Crystal; Space group; Case; measured; Theory; Remark; Result
B4N2PAs; P3m1; at 12 GPa; -; GFN1-xTB (tight binding); without LO-TO splitting; highest Γ-point phonon frequency 1027 cm⁻¹
Ta2Nb3VN6; P-6m2; -; -; HISS; -; computed band gap 0.00 eV
F6 Sn1 Zr1; R-3, no. 148; -; -; r2SCAN; without LO-TO splitting; highest Γ-point phonon frequency 605 cm⁻¹
Cl6 Cs1 Hg1 In1; P312, no. 149; -; -; MS-B86bl; doubtful; hole conductivity effective mass (directional harmonic mean) 5.694 m0
In1 Pt1 Zr1; P6₃/mmc, no. 194; -; -; PET-OMAD-S (machine-learned potential); -; V/N 18.9 Å³ per atom
Nb1 O7 Sc2 V1; Cm, no. 8; -; -; r2SCAN; without LO-TO splitting; highest Γ-point phonon frequency 878 cm⁻¹
As1 Ga1 In4 P4; Imm2, no. 44; lattice fixed to that of In₄GaP₄Sb; -; PBEsol; -; computed band gap 0.19 eV
Mo2 Ta3; R-3m, no. 166; -; -; PET-OMat-S (machine-learned potential); -; V/N 17.1 Å³ per atom
As1 Be1 Na1; P-6m2, no. 187; -; As1 Be1 Na1 (P63/mmc): volume = 18.85 Å³/atom (diffraction); r2SCAN; -; V/N 19.0 Å³ per atom
Al1 As8 Ca6 Ga3; P1, no. 1; -; -; PBEsol; -; effective mass of electrons 0.36 m0
Co1 Fe2 Ge1; P4/mmm, no. 123; -0.5% equibiaxial strain in (100); -; r2SCAN+rVV10; -; computed band gap 0.00 eV
Br1 Ga1 I1; C2/m, no. 12; -; -; HSE06+D3(BJ); -; V/N 35.6 Å³ per atom